First-principles data

formula  space group  experimental value  functional  remark  result
CaAl2Se4  I422  -  r2SCAN with independent particles and G0W0's gap, where absorption reaches 1 per μm  by direct transitions alone, 0.20 eV above the indirect gap  photon energy at which the absorption coefficient reaches 1 μm⁻¹ 4.73 eV
Tc$_{2}$MoGe  P4$_{2}$/mmc, #131  -  r²SCAN  -  volume 14.5 Å³/atom
BaO  R3m  BaO (Fm-3m): highest zone-centre phonon 146 cm⁻¹ (infrared TO mode)  r²SCAN  without LO-TO splitting  maximum zone-center phonon frequency (no LO-TO splitting) 411 1/cm
Nb$_{3}$ZnLiO$_{9}$  P3c1, #158  -  HSE06  -  calculated smallest direct band-gap energy E$_{g}$,dir 4.63 eV